{"compound": "hexagonal delafossite ScCuO₂", "method": "HSEsol", "calculated electronic band gap [eV]": 3.64, "experiment": "ScCuO2 (phase not stated): optical gap 3.3 eV"}
{"compound": "CsSrInBr₆", "space_group": "No. 149", "method": "PBEsol+D3(BJ)", "electron effective mass [m_e]": 0.72}
{"compound": "LuIn₂AuO₆", "space_group": "No. 2", "method": "DFT-PBEsol", "lowest optical-branch frequency at the BZ center (negative for an imaginary mode) [cm⁻¹]": 20.64, "orientationally averaged electronic relative permittivity ε_r,∞": 5.934, "direction-averaged n(0)": 2.436}
{"compound": "CaIn₂SnO₆", "space_group": "No. 146", "system": "at a pressure of 12 GPa", "method": "HISS", "lowest optical-branch frequency at the BZ center (negative for an imaginary mode) [cm⁻¹]": 150.8}
{"compound": "CdSe", "space_group": "No. 160", "method": "DFT-r2SCAN", "atomic volume [Å³/atom]": 28.9, "experiment": "CdSe (P63mc): volume 28.05 Å³/atom (diffraction)"}
{"compound": "In₃GaAs₃Sb", "space_group": "No. 6", "system": "+1.5% axial strain along [001] at fixed cross-section", "method": "DFT-r2SCAN", "calculated electronic band gap [eV]": 0.00}
{"compound": "Ba3SrCaO5", "space_group": "Cm", "method": "DFT-PBEsol", "formation energy per atom [eV atom⁻¹]": -2.67}
{"compound": "MoTa₂W₃", "space_group": "No. 10", "method": "MACE-MPA-0 (machine-learned potential)", "lowest optical-branch frequency at the BZ center (negative for an imaginary mode) [cm⁻¹]": 103.3}
{"compound": "α-Bi₂SeO₅", "method": "DFT (LDA)", "calculated minimum direct band gap [eV]": 2.916}
{"compound": "MgHgTe₂", "space_group": "No. 122", "system": "at a pressure of 2 GPa", "method": "DFT-PBEsol", "lowest optical-branch frequency at the BZ center (negative for an imaginary mode) [cm⁻¹]": 18.67}
{"compound": "Mg₃ZnO₄", "space_group": "No. 221", "method": "DFT-HSE06", "calculated electronic band gap [eV]": 4.15}
{"compound": "BaPtZn", "space_group": "P63/mmc", "system": "-1% uniaxial strain along [11-20]", "method": "DFT-PBEsol", "atomic volume [Å³/atom]": 25.0}